Computed values

At the r2SCAN level, Cr₅La₃O₁₄Sn [P321, #150] shows a largest atomic spin magnetic moment of 2.850 μ_B.
According to rSCAN, CeS₆Sr₂W [P4/mmm, #123] (remark: doubtful) has a largest atomic spin magnetic moment of 0.034 μ_B.
According to r2SCAN, L12 Fe3Pt [Pm-3m] has a largest atomic spin magnetic moment of 3.050 μ_B. In experiments on Fe3Pt (Pm-3m), the ordered moment is 2.7 μB (ordered fcc, for Fe).
At the rev-vdW-DF2 level, NiPSe₃ [R3, #146] (ε_biax = -0.75% in the (0001) plane) shows a largest atomic spin magnetic moment of 0.889 μ_B, a strain energy per atom of 1.125 meV atom⁻¹ and an average of the two in-plane principal stresses (tension taken as positive) of -1.114 GPa.
According to r2SCAN, Mn₂O₅Sc [Cmcm, #63] has a largest atomic spin magnetic moment of 3.440 μ_B.
According to PBEsol, Mn₂O₆TiZr [R3, #146] (ε_biax = +3.6% in the (0001) plane) (remark: not the ground state) has a largest atomic spin magnetic moment of 4.029 μ_B and an average of the two in-plane principal stresses (tension taken as positive) of 10.23 GPa.
At the PBEsol level, Cd₂MnS₃ [Imm2, #44] ([010] axis strained uniaxially by +0.75%) shows a largest atomic spin magnetic moment of 4.112 μ_B, a strain energy per atom of 0.179 meV atom⁻¹ and a uniaxial stress (tension positive) of 0.368 GPa.
According to PBE, AlHf₃Ni₂ [Fd3̄m, #227] has a largest atomic spin magnetic moment of 0.000 μ_B.
At the PBE level, MnNaSb₄ [Pnma, #62] shows a largest atomic spin magnetic moment of 3.080 μ_B.
According to AM05, MnSe₂Zn [P3m1, #156] (ε_biax = -2.4% in the (112̄0) plane) has a largest atomic spin magnetic moment of 4.629 μ_B, a strain energy per atom of 6.678 meV atom⁻¹ and an average of the two in-plane principal stresses (tension taken as positive) of -1.754 GPa.
At the AM05 level, LiMn₂S₄ [Fd3̄m, #227] shows a largest atomic spin magnetic moment of 2.472 μ_B.
According to LDA, NiO₄S [Cmcm, #63] has a largest atomic spin magnetic moment of 1.602 μ_B. As measured, it has an ordered moment of 2.1 μB (orthorhombic, for Ni, 4.2 K).
At the HSE03 level, CoMgO₈Ti₄ [F4̄3m, #216] (remark: doubtful) shows a largest atomic spin magnetic moment of 2.529 μ_B.
At the r2SCAN level, AgCoF₆V [Cmm2, #35] shows a largest atomic spin magnetic moment of 2.780 μ_B.
According to LDA+U, CuGe2SnO5 [P3m1] has a largest atomic spin magnetic moment of 0.123 μ_B.
At the TPSS level, Mn2SeTe [P-6m2] (+2.4% biaxial strain in the (0001) plane) shows a largest atomic spin magnetic moment of 4.131 μ_B.
At the r2SCAN level, F₁₂Mn₂Na₃Rb [P4̄m2, #115] shows a largest atomic spin magnetic moment of 2.820 μ_B.
At the PBE+U level, LaMn2NbO6 [Pc] shows a largest atomic spin magnetic moment of 4.630 μ_B.
At the LDA+U level, CoFeO₆Sb₂ [R3, #146] shows a largest atomic spin magnetic moment of 4.160 μ_B.
At the TPSS level, BaNi₂O₈Sb₂ [R3, #146] shows a largest atomic spin magnetic moment of 1.539 μ_B.
At the PBE level, HfTi2VS8 [Pmmm] (+1% biaxial strain in the (100) plane) shows a largest atomic spin magnetic moment of 0.902 μ_B, a strain energy per atom of 1.091 meV atom⁻¹ and an average of the two in-plane principal stresses (tension taken as positive) of 1.124 GPa.
At the r2SCAN level, Ca₄Mn₂O₁₁Sc₂ [P4/mmm, #123] (using the Ca₄Al₂Mn₂O₁₁ cell parameters) shows a largest atomic spin magnetic moment of 2.326 μ_B.
According to PBE, Fe₂GaO₄ [Imma, #74] (ε_biax = -2.4% in the (001) plane) has a largest atomic spin magnetic moment of 3.281 μ_B, a strain energy per atom of 7.237 meV atom⁻¹ and an average of the two in-plane principal stresses (tension taken as positive) of -4.696 GPa.
According to SCAN, TiTaO4 [P-421m] (-2.25% biaxial strain in the (001) plane, other dimensions held) has a largest atomic spin magnetic moment of 0.799 μ_B.
At the PBE level, K2NiF4 [I4/mmm] shows a largest atomic spin magnetic moment of 1.593 μ_B. In the lab, K2NiF4 (I4/mmm) shows an ordered moment of 2 μB (K2NiF4 type, for Ni).
According to PBE, Lu5Ni2Cd4 [Pbam] has a largest atomic spin magnetic moment of 0.000 μ_B.
According to r2SCAN, CoF₆NiZn [P4₂nm, #102] has a largest atomic spin magnetic moment of 2.760 μ_B.
According to HSE06, Ba₃LaO₉Ru₂ [P6₃/mmc, #194] has a largest atomic spin magnetic moment of 1.454 μ_B. When it is measured, the ordered moment is 1.3 μB (6-layer polytype, for Ru, 1.5 K, neutron powder diffraction).
According to PBE, B₂Mn₂Pt₅Sc [P4/mbm, #127] has a largest atomic spin magnetic moment of 4.000 μ_B.
According to PBEsol, CdEuP₂Zn [P3m1, #156] has a largest atomic spin magnetic moment of 6.555 μ_B.
At the PBE+U level, AlBaF₇Ni [C2/c, #15] shows a largest atomic spin magnetic moment of 1.840 μ_B.
According to PBE+U, GdMg₄Zn₈ [C2/m, #12] has a largest atomic spin magnetic moment of 6.980 μ_B.